First-principles data

Compound & Space group & observed & Functional & Remark & Net magnetic moment [μB per atom] \\
\hline
olivine-type LiNiPO4 & - & - & r²SCAN+D4 & in its own antiferromagnetic order & 0.00 \\
Sr2CuO2Br2 & I4/mmm & - & PBEsol & - & 0.00 \\
CeNiC2 & Amm2, #38 & - & PBEsol & - & 0.00 \\
Th7Rh3 & P6_3mc, #186 & - & LAK & - & 0.10 \\
Ba2YCu4O8 (Y124) & - & - & revPBE+D3 & - & 0.00 \\
Ba2CuTeO6 & C2/m, #12 & - & vdW-DF-cx & in its own antiferromagnetic order & 0.00 \\
Heusler Ni2VGa & - & - & r²SCAN+D3 & - & 0.00 \\
ilmenite FeTiO3 & R-3 & - & revPBE & - & 0.80 \\
B2 YIr & Pm-3m & - & BEEF-vdW & - & 0.00 \\
Pd2HfGa & Fm-3m & - & r²SCAN+D3 & - & 0.00 \\
hcp Lu & - & - & BEEF-vdW & - & 0.00 \\
K2NiF4-type Sr2RuO4 & - & - & HSEsol & in its own antiferromagnetic order & 0.00 \\
BaFeF4 & Cmc21 & - & PBE & in its own antiferromagnetic order & 0.00 \\
tetragonal Mn2B & I4/mcm, #140 & - & SCAN & in its own antiferromagnetic order & 0.00 \\
O'3-NaNiO2 & - & - & LAK & - & 0.25 \\
beta-Nb3Br8 & - & - & AM05 & it relaxed far from the starting structure & 0.00 \\
hcp Co & - & saturation moment per atom 1.72 μB (extrapolated to 0 K) & vdW-DF3-opt2 & - & 1.57 \\
CrOCl & Pmmn & - & HSE06 & - & 1.00 \\
C15 ZrV2 & Fd-3m, #227 & - & r²SCAN+D3 & in its own antiferromagnetic order & 0.00 \\
spinel MnFe2O4 & Fd-3m, #227 & saturation moment per atom 0.714 μB (extrapolated to 0 K) & LAK & - & 0.71 \\
filled skutterudite CeFe4P12 & Im-3, #204 & - & PBEsol & - & 0.00 \\
Ca3Cr2Si3O12 & Ia-3d, #230 & - & PBE+U & in its own antiferromagnetic order & 0.00 \\
EuMg2Sb2 & P-3m1, #164 & saturation moment per atom 1.4 μB (trigonal CaAl2Si2-type, single crystal, in a saturating field, 1.8 K, isothermal magnetization up to 5.5 T) & PBE & - & 1.40 \\
SrMn2As2 & P-3m1, #164 & - & PBEsol & in its own antiferromagnetic order & 0.00 \\
CeB6 & Pm-3m, #221 & - & PBE0 & - & 0.14 \\
lacunar spinel GaV4Se8 & F-43m, #216 & GaV4Se8 (rhombohedral lacunar spinel, R3m): saturation moment per atom 0.06462 μB (single crystal, in a saturating field, SQUID magnetometry) & rVV10 & - & 0.38 \\
calcite-type FeBO3 & R-3c, #167 & - & B3LYP & in its own antiferromagnetic order & 0.00 \\
rock-salt EuSe & - & saturation moment per atom 3.35 μB (powder, saturation magnetization extrapolated to 0 K) & BEEF-vdW & - & 3.50 \\
GdRh2Si2 & I4/mmm & - & HSE06+D3 & in its own antiferromagnetic order & 0.00 \\
chalcopyrite CuFeS2 & - & - & rev-vdW-DF2 & in its own antiferromagnetic order & 0.00 \\
C15 Laves phase TaV2 & - & - & r²SCAN+rVV10 & - & 0.00 \\
MnP-type CrAs & - & CrAs (zincblende, F-43m): saturation moment per atom 1.5 μB (film, 300 K, epitaxial on GaAs(001), field in plane, SQUID magnetometry) & optB86b-vdW & in its own antiferromagnetic order & 0.00 \\